Computed values

At the DFT-HSE06 level, rhombohedral Pb7Si3 (lead silicide) (space group R3m, No. 160) shows a formation energy of 0.41 eV per atom. At the DFT-HSE06 level, tetragonal TiNbAu intermetallic (space group P4/nmm, No. 129) shows a DOS near E_F (about ±0.2 eV) of 0.693 states/eV per atom. According to DFT-PBEsol, tetragonal AcZn2PN4 (space group I-42m, No. 121) (+2.25% biaxial strain in the (100) plane) has a lowest Γ-point phonon frequency excluding acoustic modes (imaginary reported as negative) of 138.0 cm-1, a ⟨ε_∞⟩ of 6.808 and a directionally averaged long-wavelength refractive index of 2.609. According to r²SCAN+SOC, tetragonal Y2ScZn3 intermetallic (space group P4/mmm, No. 123) has a DOS near E_F (about ±0.2 eV) of 0.867 states/eV per atom. At the DFT-PBEsol level, HgCu4 (space group I4/m) (+2% uniaxial strain along [110], other dimensions held) shows a DOS near E_F (about ±0.2 eV) of 0.289 states/eV per atom, a total energy per atom referenced to zero strain of 2.756 meV/atom and a longitudinal stress in uniaxial tension (+) or compression (−) of 3.352 GPa. At the GW (G0W0@PBE) level, MgZn3Te4 (space group P-43m) (+3% biaxial strain in the (110) plane, other dimensions held) shows a theoretical band gap of 1.82 eV. In experiments on unstrained MgZn3Te4 (alloy, F-43m), the band gap is 2.4 eV (UV-vis-NIR transmittance). At the DFT-r2SCAN level, orthorhombic Al6P5As (space group C222, No. 21) (at 3 GPa) shows a longest P bond length in the first coordination shell of 2.353 Å and a ΔV/V of -3.125 %. At the r²SCAN+rVV10 level, tetragonal Sr2IrCoSi2 (strontium iridium cobalt silicide) (space group P-4m2, No. 115) shows a cell volume per atom of 23.4 Å³/atom. According to DFT-PBEsol, trigonal RbLiZnTe2 (rubidium lithium zinc telluride) (space group P3m1, No. 156) (remark: doubtful) has a ⟨ε_∞⟩ of 6.309 and a directionally averaged long-wavelength refractive index of 2.512. According to RPA@r²SCAN, trigonal TaReS3Te (space group P3m1, No. 156) has a formation energy of -0.69 eV per atom. According to DFT (LDA), orthorhombic Ga2STe2 (space group Imm2, No. 44) (remark: doubtful: it includes the strain energy of another functional's geometry) has a formation energy of -0.38 eV per atom. According to DFT-r2SCAN, tetragonal ScTi5W2Zn4 intermetallic (space group I4/mmm, No. 139) has a DOS near E_F (about ±0.4 eV) of 0.792 states/eV per atom, a spin polarization P close to the Fermi level of -3.67 %, a largest normal-mode wavenumber at the simulation cell's Brillouin-zone center of 271.3 cm-1 and a maximum site-projected spin moment of 1.054 μB. At the DFT-PBEsol level, orthorhombic Ga3AlP3N (space group Amm2, No. 38) shows a B_0 of 98 GPa. According to DFT-HSE06, Ba2CaO3 (space group C2/c) has a theoretical smallest direct gap of 4.550 eV. At the r²SCAN+D3(BJ) level, tetragonal La2AsS (space group P4/mmm, No. 123) shows a cell volume per atom of 27.3 Å³/atom. According to DFT-HSE06, rhombohedral BeZnS2 (beryllium zinc sulfide) (space group R3m, No. 160) has a theoretical smallest direct gap of 4.503 eV. At the DFT-PBEsol level, RbCd4P2Bi (space group R-3m) shows a B_0 of 37 GPa. At the DFT-r2SCAN level, MnFeGa2 (space group Fm-3m) (on the lattice of MnFeAl2) shows a mean NN distance of 2.543 Å and a ⟨d⟩ from the Ga site to its 8 NNs of 2.543 Å. At the PET-MAD-S 1.6 (machine-learned potential) level, monoclinic Nb3Ge5As (space group C2, No. 5) shows a B_0 of 136 GPa. At the DFT-HSE06 level, monoclinic ordered EuHf0.5Zr0.5P2 (space group P2/m, No. 10) (remark: not the ground state) shows a lowest Γ-point phonon frequency excluding acoustic modes (imaginary reported as negative) of 87.93 cm-1. At the DFT-HSE06 level, rhombohedral zinc monoxide (space group R3m, No. 160) (+1.5% uniaxial strain along [0001]) shows a theoretical band gap of 2.41 eV. Measurements on unstrained ZnO (phase not stated) find a band gap of 3.4 eV (bulk, experimental value). According to DFT-PBEsol, rhombohedral Ca2PtSe (calcium platinum selenide) (space group R-3m, No. 166) has a cell volume per atom of 24.6 Å³/atom. At the DFT-r2SCAN level, monoclinic Sr2ScIn3O8 (strontium scandium indium oxide) (space group Cm, No. 8) shows a ⟨ε_∞⟩ of 4.230 and a directionally averaged long-wavelength refractive index of 2.057. According to DFT-PBEsol, Hf2ZrN (space group Cmmm) (+1.2% uniaxial strain along [010]) has a cell volume per atom of 17.3 Å³/atom. According to MACE-MPA-0+D3(BJ) (machine-learned potential), CaMgSn2O6 (space group Imm2) has a G_VRH of 75.35 GPa, a Young's modulus (Voigt–Reuss–Hill average) of 196.2 GPa, a largest normal-mode wavenumber at the simulation cell's Brillouin-zone center of 718.7 cm-1, a VRH Poisson's ratio of 0.302, a polycrystalline longitudinal sound velocity of 6.971 km s⁻¹ and a transverse wave speed c_T in a polycrystalline solid of 3.715 km s⁻¹. At the PET-OMAD-S (machine-learned potential) level, tetragonal ScPd2Cu intermetallic (space group P4/mmm, No. 123) (remark: without LO-TO splitting) shows an ω_max(Γ) of 233 cm-1. According to rev-vdW-DF2, hexagonal LaIrZn intermetallic (space group P-6m2, No. 187) (+1.6% uniaxial strain along [1-100]) has a DOS near E_F (about ±0.2 eV) of 0.500 states/eV per atom, an avg. Fermi velocity v_F of 4.150 10⁵ m/s, a total energy per atom referenced to zero strain of 0.347 meV/atom and a longitudinal stress in uniaxial tension (+) or compression (−) of 0.170 GPa. According to optB86b-vdW, rhombohedral CdZr2N (cadmium zirconium nitride) (space group R3m, No. 160) has a theoretical band gap of 0.00 eV. At the DFT-PBEsol level, tetragonal Zr4CN2 (space group I-4m2, No. 119) (on the lattice of Nb4CN2) shows a DOS near E_F (about ±0.2 eV) of 0.591 states/eV per atom. At the DFT-r2SCAN level, trigonal In5GaP4Sb2 (space group P3m1, No. 156) shows a formation energy of -0.26 eV per atom. According to DFT-PBEsol, ZnIn4P4Se (space group R3m) has a lowest Γ-point phonon frequency excluding acoustic modes (imaginary reported as negative) of 36.01 cm-1. According to MACE-MPA-0 (machine-learned potential), tetragonal W2IrCo intermetallic (space group I4/mmm, No. 139) (remark: without LO-TO splitting) has an ω_max(Γ) of 184 cm-1.